crystal  symmetry  case  theory  remark  result  experiment
NbPtS3Se  P3m1  -  SCAN+rVV10  -  electronic density of states near the Fermi level (within about 0.2 eV) 0.651 states/eV per atom  -
GaInPt$_{10}$  #12  -  HSE06  -  volume per atom 15 Å^3/atom  -
Pb2H2O2ClBr  P3m1  -  DSH  -  calculated band gap 4.9 eV  -
AlAsGaSb  #9  -  LDA  -  volume per atom 25 Å^3/atom  -
Cu$_{2}$MgO$_{4}$Si  #12  -  r²SCAN+D3(BJ)  -  calculated smallest valence-to-conduction band gap at the same k-point 1.963 eV  -
LiS$_{2}$  #14  -  PBEsol  without LO-TO splitting  top zone-centre optical mode 585 cm^-1  -
AlO$_{2}$SSb  #99  -  LDA  -  E$_{form}$ -1.8 eV atom⁻¹  -
BiCaFeHfO$_{6}$  #146  -  WC  not the ground state  volume per atom 13 Å^3/atom  -
SnTi$_{3}$  #221  -1.6% biaxial strain parallel to (001)  BEEF-vdW  -  lowest Γ-point phonon frequency excluding acoustic modes (imaginary reported as negative) 142.9 cm^-1  -
CdSiP2  I-42d  -1% biaxial strain in the (001) plane  PBEsol  -  lowest Γ-point phonon frequency excluding acoustic modes (imaginary reported as negative) 62.67 cm^-1; κ$_{l}$,avg (300 K) 13.03 W/mK; phonon thermal conductivity perpendicular to the c-axis at 300 K 13.40 W/mK; c-axis lattice thermal conductivity at 300 K 12.28 W/mK; mean phonon thermal conductivity κ$_{ph}$ at 300 K, excluding phonon-isotope scattering 13.43 W/mK  unstrained CdSiP2 (I-42d): thermal conductivity = 13.6 W/(m K) (295 K)
AuSn  P-6m2  -  r²SCAN  -  volume per atom 24 Å^3/atom  AuSn (P63/mmc): volume = 22.35 Å³/atom (diffraction)
In4AlN5  Imm2  +2.4% uniaxial strain along [010]  mTASK  -  calculated smallest valence-to-conduction band gap at the same k-point 0.790 eV  -
Cu$_{4}$Mg$_{2}$PtRh  #139  -  PBEsol  -  electronic density of states near the Fermi level (within about 0.4 eV) 0.356 states/eV per atom; Hill shear modulus 65.91 GPa; Young's modulus E in the Hill approximation 172.0 GPa; maximum phonon frequency at Γ (simulation cell) 335.8 cm^-1; mixing energy relative to MgRhCu$_{2}$ and MgPtCu$_{2}$ in the P4/mmm structure -0.745 meV atom⁻¹; ν$_{VRH}$ 0.305  -
NbPtAg4  F-43m  -  r²SCAN-L  -  calculated band gap 0.0 eV  -
alpha-tin  #227  +1.2% biaxial strain parallel to (001)  MACE-MPA-0 (machine-learned potential)  -  volume per atom 36 Å^3/atom  unstrained Sn (Fd-3m): volume = 34.19 Å³/atom (diffraction)
AgBaPdSr  #38  -  r²SCAN+SOC  -  E$_{form}$ -0.4 eV atom⁻¹  -
CaMgGe  P63/mmc  -  PBEsol  -  lowest Γ-point phonon frequency excluding acoustic modes (imaginary reported as negative) -81.73 cm^-1  -
NbW  #65  at 2.5 GPa  r²SCAN  -  dimensionless electron–phonon coupling λ$_{el}$-ph 0.295; electronic mean free path at T = 300 K 14.82 nm  -
tin monosulfide  #186  at the lattice parameters of SnSe  r²SCAN+rVV10  -  calculated band gap 0.6 eV  unstrained SnS (orthorhombic, Pnma): band gap = 1.11 eV (single crystal, 77 K, indirect, optical absorption)
As$_{4}$Ca$_{2}$CsRb$_{3}$Sr$_{2}$  #42  at 1.5 GPa  HSE06  -  calculated smallest valence-to-conduction band gap at the same k-point 2.105 eV  -
GeInO$_{3}$  #162  -  PET-MAD-S 1.6+D3(BJ) (machine-learned potential)  -  Hill shear modulus 43.77 GPa; Young's modulus E in the Hill approximation 115.8 GPa; elastic stiffness coefficient c$_{11}$ 219.0 GPa; elastic stiffness coefficient c$_{12}$ 87.63 GPa; elastic stiffness coefficient c$_{13}$ 66.25 GPa; elastic stiffness coefficient c$_{33}$ 136.6 GPa  -
Cu$_{3}$Sc$_{3}$Se$_{8}$Si  #81  -2.4% biaxial strain parallel to (001)  HSE06  -  calculated band gap 2.3 eV  -
InMgZr$_{2}$  #225  -  LDA  -  electronic density of states near the Fermi level (within about 0.2 eV) 0.981 states/eV per atom; Fermi-surface average of v$_{F}$ 2.610 10⁵ m/s  -
B$_{2}$CTe  #122  -  r²SCAN  -  bulk elastic modulus 170 GPa  -
Al7P2As2Sb3  I-4m2  -  r²SCAN  -  crystal density 3.664 g/cm³; mean nearest-neighbour (NN) spacing 2.495 Å; unit cell dimension a 4.126 Å; unit-cell parameter c 40.78 Å; ⟨d⟩ from the Al site to its 4 NNs 2.528 Å  -
NbSi$_{6}$W$_{2}$  #21  -  PET-OMat-S (machine-learned potential)  -  lowest Γ-point phonon frequency excluding acoustic modes (imaginary reported as negative) 139.6 cm^-1  -
I$_{6}$Sn$_{2}$V  #12  -  N12  -  average electron effective mass 1.61 m₀  -
CuPtW  #129  -1% biaxial strain parallel to (110)  HISS+SOC  -  calculated band gap 0.0 eV  -
CaLaPt$_{4}$  #71  -  optB88-vdW  -  calculated band gap 0.0 eV  -
FrGaO2  I-42d  -1.2% biaxial strain in the (001) plane  HSE12  -  calculated smallest valence-to-conduction band gap at the same k-point 5.073 eV  -
Sr2BiI  R-3m  -  PBEsol  -  hole effective mass (harmonic mean over directions) 0.330 m₀; Hill shear modulus 13.42 GPa; Young's modulus E in the Hill approximation 33.67 GPa; elastic stiffness coefficient c$_{11}$ 44.91 GPa; elastic stiffness coefficient c$_{12}$ 14.98 GPa  -
HfO$_{4}$Zn$_{2}$  #74  -  PBEsol+U  -  hole effective mass (harmonic mean over directions) 1.373 m₀  -